Computed values

When Y3Co3Ga8 (Immm) is calculated with DFT-r2SCAN, the V/N is 17.0 A^3/atom.
When Zn2SiTe4 (I-42m) is calculated with DFT-r2SCAN, the V/N is 30.5 A^3/atom.
When Zn5TeSe4 (I-4m2) is calculated with r²SCANh, the V/N is 23.8 A^3/atom.
When Ca3MgH2 (Cmcm) is calculated with DFT-r2SCAN, the V/N is 24.2 A^3/atom.
We ran DFT-r2SCAN on CaTi2N3 (Immm) and found that its V/N is 11.8 A^3/atom.
When InZrS2 (P-3m1) is calculated with DFT-r2SCAN, the V/N is 23.4 A^3/atom.
In experiments on Pr5Si4 (P41212), the volume is 25.97 Å³/atom (diffraction). We ran DFT-r2SCAN on Pr5Si4 (P41212) (spin-paired calculation) and found that its V/N is 27.0 A^3/atom.
When Ti4TaC4 (C2/m) is calculated with DFT-r2SCAN, the V/N is 11.5 A^3/atom.
When SrBe13 (Fm-3c) is calculated with DFT-r2SCAN, the V/N is 10.1 A^3/atom.
When AlGeP (R3m) is calculated with DFT-r2SCAN, the V/N is 21.4 A^3/atom.
We ran DFT-r2SCAN on K2GeSe3 (P-1) and found that its V/N is 31.9 A^3/atom.
When MgCdZn2Se4 (I-4) is calculated with r²SCAN+rVV10, the V/N is 24.7 A^3/atom.
We ran DFT-r2SCAN on V4C3H (R-3m) and found that its V/N is 8.6 A^3/atom.
When CrTiTaO6 (P-421m) is calculated with r²SCAN+U, the V/N is 10.7 A^3/atom.
We ran DFT-r2SCAN on VRh2 (Pnma) and found that its V/N is 13.6 A^3/atom.
When Cu2CdIn2Se5 (C2221) is calculated with DFT-r2SCAN, the V/N is 25.4 A^3/atom.
We ran DFT-r2SCAN on Y3InS6 (R3) and found that its V/N is 24.6 A^3/atom.
Experiment gives HIO3 (P212121) a volume of 12.63 Å³/atom (diffraction). We ran r²SCAN+D4 on HIO3 (iodic acid) (P212121) and found that its V/N is 12.2 A^3/atom.
We ran DFT-r2SCAN on CaRhAl (Pnma) and found that its V/N is 19.3 A^3/atom.
When Hf2BC (Cmcm) is calculated with DFT-r2SCAN, the V/N is 12.8 A^3/atom.
We ran DFT-r2SCAN on MnNiAs (Pnma) and found that its V/N is 13.9 A^3/atom.
When SrSi4O9 (P321) is calculated with DFT-HSE06, the V/N is 11.3 A^3/atom.
When Pt2Cu5 (C2/m) is calculated with DFT-r2SCAN, the V/N is 12.7 A^3/atom.
Measurements on SrGa2O4 (P21/c) find a volume of 14.42 Å³/atom (diffraction). We ran r²SCANh on SrGa2O4 (strontium gallate) (P21/c) and found that its V/N is 14.3 A^3/atom.